According to r2SCAN, MnCoGe (P-62m, no. 189) has a magnetization of 1.39 T and a spin polarization ratio at the Fermi level of 58 %. Experiment gives MnCoGe (Pnma) a saturation moment per atom of 1.387 μB (polycrystal, 5 K, SQUID magnetometry).
At the r2SCAN level, CeTcPO (P4/nmm, no. 129) shows a magnetization of 0.074 T and a spin polarization ratio at the Fermi level of 67 %.